Task: estimate the r²SCAN+rVV10 result for CmI2Cl [C2/m].
Answer: formation energy from the elements -1.84 eV/atom

Q: What does r2SCAN meta-GGA give for Y5Si2Se2 [Cmce]?
A: The average Bader volume of Y is 17.2 Å³, the average Bader volume of Si is 30.0 Å³ and the average Bader volume of Se is 32.5 Å³.

Task: estimate the r2SCAN meta-GGA result for monoclinic CrPd$_{8}$Au$_{2}$ [C2/m, no. 12].
Answer: closest Cr–Pd contact distance 2.72 Å, closest Pd–Pd contact distance 2.72 Å and closest Pd–Au contact distance 2.78 Å

Q: What does r2SCAN meta-GGA give for tetragonal ScPd$_{5}$Al [P4/mmm, no. 123]?
A: The real part of the dielectric function at 633 nm is 15 and the ε$_{2}$ at 633 nm is 25.

Task: estimate the r2SCAN meta-GGA result for orthorhombic Mo$_{2}$NiB$_{2}$.
Answer: atomic volume 10.2 A^3/atom
Experimentally, it has a volume of 10.23 Å³/atom (diffraction).

Q: What does r2SCAN meta-GGA give for Sc5HfRu6 [Immm]?
A: The ω$_{p}$ is 6.31 eV, the RMS Fermi velocity is 6.27 ×10⁵ m/s, the ρ$_{0λ}$ product is 8.49 ×10⁻¹⁶ Ω m², the minimum unscreened plasma frequency is 6.02 eV, the largest principal plasma frequency is 6.83 eV and the resistivity scaling figure of merit ρλ for the best axis is 7.40 ×10⁻¹⁶ Ω m².

Task: estimate the r²SCAN + spin-orbit coupling result for trigonal Cs$_{3}$Cd$_{2}$SnF$_{9}$ [P-3m1, no. 164].
Answer: spin splitting of the valence band 0.00 meV, valence-band spin-splitting constant 0.00 eV Å, energy separation of the spin-split conduction bands 0.00 meV and spin-splitting coefficient α for conduction electrons 0.00 eV Å

Q: What does r2SCAN meta-GGA give for Ca2AuGeSi2 [Fmmm]?
A: The mean interband ε″ (800–2500 nm) is 15.

Task: estimate the r2SCAN meta-GGA result for Sr2Mg2Pd [C2/c].
Answer: ω$_{p}$ 3.05 eV, RMS Fermi velocity 4.14 ×10⁵ m/s, ρ$_{0λ}$ product 24.6 ×10⁻¹⁶ Ω m², minimum unscreened plasma frequency 2.38 eV, largest principal plasma frequency 3.76 eV and resistivity scaling figure of merit ρλ for the best axis 18.0 ×10⁻¹⁶ Ω m²

Task: estimate the r²SCAN+rVV10 result for rhombohedral LaCu$_{3}$Te$_{3}$ [R-3, no. 148].
Answer: occupied Te 5s band center relative to the valence band maximum -11.80 eV, number of electrons in occupied 5p states per Te atom 4.6 and occupied Te 5p band center relative to the valence band maximum -3.44 eV

Q: What does r²SCAN+rVV10 give for orthorhombic NaHgOsO$_{4}$ [Cmcm, no. 63]?
A: The closest Os–O contact distance is 1.72 Å, the closest Na–O contact distance is 2.29 Å and the closest Hg–O contact distance is 3.24 Å.

Task: estimate the r2SCAN meta-GGA result for tetragonal Eu$_{5}$Ge$_{3}$ [I4/mcm, no. 140].
Answer: average QTAIM charge of Eu 1.10 e and average QTAIM charge of Ge -1.84 e